KCo2Se2 (I4/mmm): theory against experiment

### Lattice constant c
| source | value | notes |
|---|---|---|
| PBEsol | 13.02 Å | calculated |
| measured | 13.802 Å | synchrotron powder diffraction |
| measured | 13.695 Å | powder, Rietveld refinement |

### Lattice constant a
| source | value | notes |
|---|---|---|
| PBEsol | 3.81 Å | calculated |
| measured | 3.841 Å | synchrotron powder diffraction |
| measured | 3.867 Å | powder, Rietveld refinement |